DFT results

revPBE run on kyawthuite (bismuth antimonate) finished: atomic volume = 14.3 Å³ per atom; vs experiment: volume 12.86 Å³/atom (293 K, diffraction)